Computed values

AlGa2As3 (No. 44), (001)-plane biaxial strain: -2% by PET-OMAD-S+D3(BJ) (machine-learned potential) => energy relative to the unstrained cell 5.685 meV/atom, mean in-plane stress, positive in tension -2.117 GPa
LuIn2Ga (P4/mmm) by revTPSS => density of states within about 0.2 eV of the Fermi level 0.406 states/eV per atom, mean Fermi velocity 7.359 10⁵ m/s
chalcopyrite silver gallium disulfide, (001)-plane biaxial strain: -1% by HSE06@PBE => calculated smallest direct gap 2.137 eV [measured: unstrained AgGaS2 (I-42d): band gap 2.64 eV (300 K, direct, absorption)]
Cd2AsCl (No. 166), at 2 GPa by WC => density of states within about 0.2 eV of the Fermi level 0.208 states/eV per atom, mean Fermi velocity 5.894 10⁵ m/s
Al6PAs3Sb2 (No. 156), (10-10)-plane biaxial strain: +0.8% by PBE (remark: doubtful: the gap is so narrow that the bands may be inverted) => hole mass (harmonic mean over directions) 0.252 m_e
GeSiO4 (C2) by PBE => lattice constant a 5.032 Å, lattice constant b 8.968 Å, lattice constant c 8.514 Å, density 2.848 g/cm³, mean distance to the nearest neighbour 1.654 Å, β of the conventional cell 91.27 °
NbZrHfVO8 (No. 82), at 1.5 GPa by HSEsol => largest spin moment on one atom 1.848 μB
BaSnZr2O6 (Pmm2) by rSCAN (remark: doubtful: it includes the strain energy of another functional's geometry) => energy of formation -3.15 eV per atom
ordered GaP0.75Sb0.25 (No. 38), [100] axis strained uniaxially by +1% by PBE => volume 23.1 Å³ per atom
ordered Mg0.5Zn0.5GeO3 (No. 146) by rigid-ion Morse (force field) => volume 9.8 Å³ per atom
ordered Sn0.25Ge0.25Si0.5O2 (No. 156) by MACE-MPA-0 (machine-learned potential) (remark: without LO-TO splitting) => top optical phonon 1159 cm⁻¹
CuPt-ordered In0.5Ga0.5P (No. 160), +1.5% axial strain along [0001] at fixed cross-section by GLLB-SC => hole mass (harmonic mean over directions) 0.212 m_e
wurtzite indium monophosphide by PBEsol => hole mass (harmonic mean over directions) 0.143 m_e, shear modulus (Hill average) 31.95 GPa, Young's modulus (Hill average) 82.66 GPa, elastic constant C11 113.1 GPa, elastic constant C12 48.97 GPa [measured: InP (F-43m): Young's modulus 89 GPa; InP (P63mc): hole mass 0.25 m_e (nanostructure, in the basal plane, magneto-photoluminescence up to 29 T); InP (zincblende, F-43m): shear modulus 36.5 GPa (isotropic polycrystal average)]
PbSnO2, sheet, +1.5% uniaxial strain along a shortest lattice vector, other dimensions held by r2SCAN => energy relative to the unstrained cell 0.791 meV/atom, uniaxial stress, positive in tension 0.565 N/m
TaTiSi2 (No. 123) by PET-OMat-S (machine-learned potential) => energy of formation -0.28 eV per atom
ordered W0.5Mo0.5Se2, nanosheet by LDA => electron affinity 3.91 eV
Ti2Ta3C5 (No. 12) by PBE => volume 10.8 Å³ per atom
ordered W0.75Mo0.25S2 (No. 187) by PBE+D3(BJ) (remark: without LO-TO splitting) => top optical phonon 467 cm⁻¹
elemental ruthenium, (0001)-plane biaxial strain: +1% by PBE => density of states within about 0.2 eV of the Fermi level 0.853 states/eV per atom, mean Fermi velocity 6.195 10⁵ m/s, energy relative to the unstrained cell 5.276 meV/atom, mean in-plane stress, positive in tension 6.095 GPa
Ba3NbTi2O9 (P4/mmm) by PBE => density 6.162 g/cm³, mean distance to the nearest neighbour 2.175 Å, lattice constant a 4.059 Å, lattice constant c 12.18 Å, mean distance from the Nb site to its 6 nearest neighbours 2.025 Å
PdPtTe4 (No. 10) by LDA => density of states within about 0.2 eV of the Fermi level 0.461 states/eV per atom
PdTiSi2 (No. 26), (001)-plane biaxial strain: -1.5% by PBEsol => longest distance from Si to its first shell of neighbours 2.856 Å, strain normal to the (001) plane 2.131 %
cubic zirconium(IV) oxide (No. 225) by PBEsol => mean electron mass 0.79 electron masses
CdSnO2 (P21/m) by rev-vdW-DF2 => volume 17.4 Å³ per atom